Calculated properties

| Compound | Symmetry | Case | Theory | Computed band gap [eV] | measured |
|---|---|---|---|---|---|
| TaMoN2 | P-3m1 | - | AM05 | 0.00 | - |
| gahnite (zinc aluminate) | - | - | DFT-PBEsol | 3.97 | - |
| AlOCl (aluminum oxychloride) | No. 59 | -1% [100] uniaxial strain | HSE06@PBE | 7.35 | - |
| Ag5CuSn2 | Pmm2 | -3% biaxial strain in the (010) plane, other dimensions held | DFT-r2SCAN | 0.00 | - |
| Sn3SSe5 | - | 2D slab, in-plane strain: +2%, biaxial | HSE03 | 1.40 | - |
| MnS (manganese sulfide) | No. 36 | -0.5% [001] uniaxial strain | vdW-DF-cx | 1.17 | - |
| Ni2AuInBi | No. 156 | - | DFT-PBE | 0.00 | - |
| cinnabar-type mercury telluride | - | +0.75% equibiaxial strain in (0001) | GW (G0W0 from PBE) | 0.71 | unstrained HgTe (F-43m): band gap 0 eV (a semimetal, at an unstated temperature) |